Simulation summary

AlO4P [Pnma, No. 62] was studied in DFT-r2SCAN, where its optical dielectric constant calculated with r2SCAN equals 2.80. When AlO4P (P3221) is measured, the electronic permittivity is 2.35 (along c, optical value quoted from Weber's handbook).